TiS3 in P21/m by r²SCAN+rVV10, harmonic (remark: without LO-TO splitting) → highest-frequency Γ mode without LO–TO splitting 569 1/cm; vs experiment: highest zone-centre phonon = 559 cm⁻¹ (type B, Ag diatomic stretching mode, Raman scattering)
ClOV in Pmmn, at the r2SCAN+U+rVV10 geometry by r²SCAN0 → calculated smallest valence-to-conduction band separation at the same k-point 4.47 eV; vs experiment: band gap = 2.0 eV
BBe₄ in P4/nmm by revPBE → C33 300 GPa, C44 166 GPa, C66 106 GPa
chalcopyrite AgAlSe₂ by B3LYP → heat of formation -0.88 eV per atom
Rh2VSn in I4/mmm by B3LYP → atomic volume 15.9 Å3/atom; vs experiment: volume = 15.04 Å³/atom (diffraction)
RbFeMo2O8 in P-3m1 by B3LYP → lattice parameter a 5.735 Å, c lattice constant 7.868 Å; vs experiment: a = 5.69, c = 7.48 Å
ZnWO4 in P2/c by rVV10 → C33 269 GPa, C44 62.9 GPa, C66 23.5 GPa
NbSe₃ in P2₁/m by vdW-DF-cx → compression modulus 48 GPa
beta-B₂HfO₅ by r²SCAN+rVV10 → heat of formation -3.10 eV per atom
RbInS2 in C2/c by HSE06 → calculated smallest valence-to-conduction band separation at the same k-point 3.23 eV
3C-SiC in F-43m by rVV10 → C33 382 GPa, C44 240 GPa, C66 240 GPa; vs experiment: C44 = 236 GPa
B₄C in Cm by r²SCANh → heat of formation -0.13 eV per atom; vs experiment: B4C (R-3m): formation enthalpy = -0.148 eV/atom (298 K)